Simulation summary

* TiNi3SiGe (P-6m2), at 6 GPa: DFT-PBEsol average volume per atom 12 Å^3/atom
* FeTi₂S₄ (#227), under 4 GPa: optB88-vdW average volume per atom 17 Å^3/atom
* In2GaBN4 (I-42m): PET-OMAD-S (machine-learned potential) average volume per atom 12 Å^3/atom
* In2O2ClBr (Pmm2): MACE-MPA-0+D3(BJ) (machine-learned potential) lowest optical-branch frequency at the BZ center (negative for an imaginary mode) 54.31 1/cm
* ZnGaAlSe₃Te (#1): DFT (LDA) (remark: doubtful: it includes the strain energy of another functional's geometry) enthalpy of formation -0.6 eV atom⁻¹
* Sc4GaC2Pb (P-6m2): DFT-PBEsol single-crystal elastic constant C33 185.9 GPa, single-crystal elastic constant C44 52.95 GPa, ν_H 0.225, v_L (polycrystal) 5.622 km/s, S-wave velocity of the polycrystalline material 3.350 km/s, θ_D from elastic constants 424.9 K
* Mn5Fe2Ni7 (P4/mmm), +3.6% biaxial strain in the (001) plane: DFT-r2SCAN DOS within ~0.4 eV of E_F 0.579 states/eV per atom, near-E_F spin polarization -51.06 %, maximum site-projected spin moment 3.922 μB, E_strain 24.93 meV per atom, mean in-plane stress (negative in compression) 9.084 GPa
* UAsSe (#139): N12-SX theoretical energy gap 0.0 eV [expt.: UAsSe (PbFCl type, P4/nmm): band gap = 0 eV (metallic, no gap)]
* CoRhAl (#216), lattice fixed to that of CoCuAl: SOGGA DOS within ~0.2 eV of E_F 0.757 states/eV per atom, Fermi velocity averaged over the Fermi surface 3.442 10⁵ m/s, near-E_F spin polarization -57.32 %, maximum site-projected spin moment 1.569 μB
* In₃GaAl₂N₆ (#8): PET-MAD-S 1.6 (machine-learned potential) compression modulus 167 GPa
* MnGe (#191), ISPIN = 1: DFT-PBEsol average volume per atom 14 Å^3/atom
* Au₂Bi₃ (#194): DFT-r2SCAN (remark: without LO-TO splitting) highest optical phonon frequency at Γ 114 1/cm
* BaSnO₃ (#166): DFT-PBEsol single-crystal elastic constant C33 223.6 GPa, single-crystal elastic constant C44 15.55 GPa, ν_H 0.347, v_L (polycrystal) 4.703 km/s, S-wave velocity of the polycrystalline material 2.276 km/s, θ_D from elastic constants 307.1 K [expt.: BaSnO3 (Pm-3m): Poisson's ratio = 0.221 (polycrystal, 95% dense, ultrasonic pulse-echo), longitudinal speed of sound = 6.37 km/s (at 95% of full density, at room temperature, by ultrasonic pulse-echo, on a polycrystal), Debye temperature = 522 K (ceramic, from elastic constants, 95% dense, ultrasonic pulse-echo); BaSnO3 (cubic, Pm-3m): transverse speed of sound = 3333 m/s, or 3.333 km/s (single crystal, 298 K, flux-grown)]
* MgC2 (P42/mnm), -1.5% biaxial strain in the (100) plane: DFT-r2SCAN average volume per atom 13 Å^3/atom
* HgMg₃S₄ (#160): GAM lowest optical-branch frequency at the BZ center (negative for an imaginary mode) 35.41 1/cm, average ε_∞ 4.608, zero-frequency electronic refractive index (directional average) 2.147
* Mg₃Sc₂O₆ (#160): DFT-HSE06 average volume per atom 12 Å^3/atom
* Zn₂Hg₂S₃Te (#160): vdW-DF (remark: doubtful: it includes the strain energy of another functional's geometry) enthalpy of formation -0.5 eV atom⁻¹
* CaTaNbCo₃ (#139): PET-OMat-S (machine-learned potential) enthalpy of formation 0.0 eV atom⁻¹
* Mn2AlB2 MAB phase (Cmmm), +1.2% biaxial strain in the (100) plane: DFT-HSE06 net magnetic moment μ 0.2 μ_B/atom
* CrB-type NbB (#63), (001) in-plane biaxial strain of +0.75%: PET-MAD-S 1.6 (machine-learned potential) average volume per atom 12 Å^3/atom [expt.: unstrained NbB (Cmcm): volume = 11.39 Å³/atom (diffraction)]
* CH₄N₂O (#18): vdW-DF3-opt2 m_e* 0.92 m0
* Co8P8Te5Se3 (P1), -2% biaxial strain in the (001) plane: DFT-PBEsol (remark: doubtful: the cell isn't fully relaxed) m_e* 1.52 m0
* KSbF₄ (#5): DFT-PBEsol lowest optical-branch frequency at the BZ center (negative for an imaginary mode) 56.76 1/cm, average ε_∞ 2.473, zero-frequency electronic refractive index (directional average) 1.573
* YSc₄Ir₅ (#123), (001) in-plane biaxial strain of +0.8%: BEEF-vdW (remark: doubtful: the k-mesh, or the interpolation on it, may be too coarse) E_strain 1.958 meV per atom, mean in-plane stress (negative in compression) 2.265 GPa